KH4C2PO6 (P21): theory against experiment

Volume
- expt.: 10.80 Å³/atom (90 K, diffraction)
- calculated, DFT (r2SCAN): 10.94 Å³/atom